Benchmark for Lu(OH)2Cl (Pnma)

Volume
- calculated, r²SCAN+D4: 11.32 Å³/atom
- calculated, r²SCAN+rVV10: 11.22 Å³/atom
- experiment: 11.40 Å³/atom (140 K, diffraction)